DFT results

Calculations on a neutral B monovacancy in B6MoZr2 (#191) (27-atom cell) with SCAN+rVV10 yield an electronic density of states near the Fermi level (within about 0.4 eV) of 0.278 states/eV per atom. Calculations on S substituting for Se in CrSeI (P21/m) (1 in 8) with SevenNet-l3i5 (machine-learned potential) (remark: doubtful: it includes the strain energy of another functional's geometry) yield a substitution energy E_sub of -0.21 eV. With DFT-LDA, we obtain for Pd2Sn (Pnma) an electronic density of states near the Fermi level (within about 0.4 eV) of 0.357 states/eV per atom. With GGA-PBEsol, we obtain for Co2P2Y (100) (#129) (5.8 Å film) a surface energy γ of 1.76 J m⁻². With r2SCANh, we obtain for neutral Hg on the Zn site in HgS2Zn (#160) (28-atom cell) a calculated widest gap in the density of states around EF of 1.256 eV and a calculated gap between the highest occupied and lowest unoccupied levels of 1.256 eV. Calculations on Fe2Ni2PdPt2 (100) (#12) (8.1 Å film) with rMS-RPBEl yield a net magnetization of 1.31 Bohr magnetons per atom. Calculations on MnRbSe2 (100) (#119) (5.9 Å film) with vdW-DF-cx (remark: doubtful) yield an electronic density of states near the Fermi level (within about 0.2 eV) of 0.574 states/eV per atom. Calculations on Au2Ge2MgSr (11-20) (#164) (4.4 Å film) with TM yield a work function φ of 4.00 eV. Calculations on Cu4P2Sc (#166) with r2SCAN+rVV10 yield a formation energy from the elements of -0.51 eV atom⁻¹. With GGA-PBEsol, we obtain for CdHg4SSe4 (#44) a G_Hill of 14.49 GPa, an E_VRH of 39.85 GPa, a Poisson's ratio (Voigt–Reuss–Hill average) of 0.375, a polycrystalline longitudinal elastic wave velocity vl of 3.109 km/s, an aggregate shear-wave velocity VS of 1.391 km/s and a Debye temperature from elastic constants of 153.9 K. Calculations on WPt2Cu (P4/mmm) with SOGGA (remark: doubtful: it includes the strain energy of another functional's geometry) yield a formation energy from the elements of -0.27 eV atom⁻¹. With WC, we obtain for AlAs3BGa (#8) a hole eff. mass (directional harmonic avg.) of 0.170 m_0. Calculations on Ga on the Sb site (11-fold site) in Li2Sb (#190) (1 in 12) with DFT-LDA (remark: doubtful: the moment doesn't fit the electron count, so bands are partly filled on this k-mesh) yield a M_tot per cell of 0.744 μ_B and a highest spin moment of any atom of 0.243 μ_B. Calculations on Pt substituting for Ag (site 2 of 2) in LaAg4In8 (C2/m) (25% Pt) with BEEF-vdW yield an electronic density of states near the Fermi level (within about 0.4 eV) of 0.364 states/eV per atom. Calculations on S on the P site in GeMg3P4Rb2 (#21) (1 in 16) with HSE yield an a-axis length of 6.013 Å, a cell length b of 14.39 Å, a lattice parameter c of 6.020 Å, an average nearest-neighbor distance at the 4-coordinate dopant site of 2.668 Å and a ΔV_atom/V_atom of 0.558 %. With HSE06+D3, we obtain for a nanosheet of Ga2SeTe (#186) (1 layer) a calculated Eg of 2.09 eV. Experiment gives GaTe0.5Se0.5 (alloy, monoclinic, C2/m) a band gap of 1.8 eV (nanostructure, photoluminescence).